## TaAg$_3$Te$_4$ [P$\bar{4}$3m, No. 215], (2 1 0) surface plane
r²SCAN+rVV10 results
surface energy σ: 0.52 J/m2

## TiTeSe [C2/m, No. 12]
r²SCAN+D4 results
mass density: 5.59 g/cm3
energy relative to competing phases: -3 meV/atom
density of states at the Fermi level: 0.26 per eV per atom
experiment: TiTeSe (CdI2 type, P-3m1): density 5.79 g/cm³ (X-ray diffraction)

## IrCo$_5$ [P$\bar{6}$2m, No. 189]
r2SCAN meta-GGA results
net spin moment: 1.63 μB per atom

## Pr2MgGeO6 [R-3]
HSE06 hybrid DFT results
remark: 4f levels left out
calculated direct gap E$_g$^dir: 6.24 eV
calculated energy gap including spin-orbit interaction: 6.13 eV

## beta-manganese sulfide [F$\bar{4}$3m, No. 216]
r²SCAN+rVV10 results
net spin moment: 0.00 μB per atom

## TiO(SO4) [C2/c]
r2SCAN meta-GGA results
net spin moment: 0.00 μB per atom

## MnInAlS4 [I-4]
an independent-particle absorption spectrum (r²SCAN+rVV10, shifted to HSE06's gap) results
photovoltaic efficiency limit for an absorber thickness of 30 nm: 0.37 %
calculated energy of the absorption threshold above the fundamental gap: 0.14 eV
birefringence at 589 nm: 0.030
index of refraction n for 589 nm light: 2.37

## Ti$_2$YN$_3$ [P$\bar{3}$m1, No. 164]
phonons alone in r²SCAN, at 300 K results
electron mean free path λ at room temperature (r2SCAN, with any SOC correction): 4.3 nm
resistivity due to phonon scattering at room temperature, calculated with the r2SCAN functional and any correction for spin-orbit interaction: 33.33 μΩ-cm

## CuTmTe$_2$ [R$\bar{3}$m, No. 166]
r2SCAN meta-GGA results
remark: 4f moments left out
net spin moment: 0.00 μB per atom

## PbKPS$_4$ [Pnma, No. 62]
r²SCAN+rVV10 results
net spin moment: 0.00 μB per atom

## GaLa$_3$Te$_2$ [Fddd, No. 70], temperature: 300, mass of: Ga, mass: 300.0
Boltzmann equation in r²SCAN, with Ga's mass set to 300 results
average frequency-normalised phonon broadening at room temperature from Boltzmann transport in r2SCAN with a modified mass for one element: 0.61 %
relative coherence contribution to the lattice thermal conductivity at room temperature (BTE, r2SCAN, one element's mass changed): 5.07 %
four-phonon contribution to the total scattering rate of heat-carrying phonons at room temperature with one element's mass modified (BTE, r2SCAN): 7.5 %
Λ$_{50}$ at room temperature (phonon BTE, r2SCAN, mass of one element changed): 64.5 nm

## Zr$_{21}$S$_8$ [I4/m, No. 87]
r²SCAN, for the best-conducting or the mean polarisation results
remark: above a zero of ε1 at 2.25 eV that is too damped to count
E$_{pl}$ of the lowest plasmon mode (best-conducting or average polarization): 18.57 eV

## Ga4Sb3As [P-43m], (331) surface
r²SCAN+rVV10 results
remark: may be polar
surface energy σ: 0.84 J/m2

## Mg2NbN3 [P21/c], temperature: 600, bands: hse06, carriers: holes, doping: 19
strained cells' stresses (r²SCAN) results
longitudinal modulus used as AMSET input: 346 GPa

## hafnium silicate [I4$_1$/amd, No. 141]
r²SCAN+rVV10 results
formation energy: -3.53 eV/atom
experiment: formation enthalpy -2050 kJ/mol (powder, 298 K, drop solution calorimetry)

## Sc$_2$TeS$_2$ [Immm, No. 71]
Boltzmann equation in r²SCAN+rVV10 results
ratio of coherence conductivity κ$_c$ to total lattice thermal conductivity κ$_L$ at room temperature (BTE with the r2SCAN functional): 2.34 %
ratio of the largest to the smallest principal lattice thermal conductivity at room temperature in r2SCAN with van der Waals interactions: 1.72
lattice thermal conductivity along the least conductive direction at room temperature (dispersion-corrected r2SCAN): 4.66 W m⁻¹ K⁻¹
mode-averaged phonon linewidth normalized by frequency at room temperature in r2SCAN with van der Waals corrections: 3.3 %
mean κ$_{lat}$ at room temperature obtained by solving the phonon Boltzmann equation with r2SCAN force constants: 6.68 W m⁻¹ K⁻¹

## MnAl2Si [P21/c], no spin
r2SCAN meta-GGA results
calculated direct gap E$_g$^dir: 0.65 eV

## Nb$_3$InO$_9$ [P2$_1$, No. 4], (1 0 2) surface plane
r²SCAN+rVV10 results
surface energy σ: 1.01 J/m2

## PtLa$_2$Si$_2$ [C2/m, No. 12]
r2SCAN meta-GGA results
V/N: 23.3 Å3/atom

## AuPt [P4/mmm, No. 123]
r2SCAN meta-GGA results
calculated E$_g$: 0.00 eV
experiment: Au0.5Pt0.5 (alloy): band gap 0 eV (metallic, no gap)

## SrGeTeO$_6$ [P312, No. 149], temperature: 300
Boltzmann equation in the hybrid HSE06 results
directionally averaged HSE06 κ$_L$ at room temperature: 10.27 W m⁻¹ K⁻¹
phonon thermal conductivity κ$_{ph}$ in the direction where it is lowest, from the Boltzmann equation with HSE06 at room temperature: 5.53 W m⁻¹ K⁻¹
ratio of maximum to minimum directional lattice thermal conductivity at room temperature from the Boltzmann transport equation with HSE06: 2.29
mode-averaged relative phonon linewidth ⟨Γ/ω⟩ (HSE06 + BTE, 300 K): 1.04 %
wave-like tunneling fraction of κ$_L$ at room temperature from the Boltzmann transport equation with HSE06: 1.95 %

## Sc$_2$SeS$_2$ [Immm, No. 71]
HSE06+D3 results
net spin moment: 0.00 μB per atom

## KSn3As3 [Pnma]
r²SCAN+rVV10 results
formation energy: -0.32 eV/atom

## 2H-MoSe2 [P63/mmc]
G0W0 with spin-orbit coupling results
calculated E$_g$: 1.34 eV
experiment: band gap 1.06 eV (single crystal, indirect, photocurrent spectroscopy)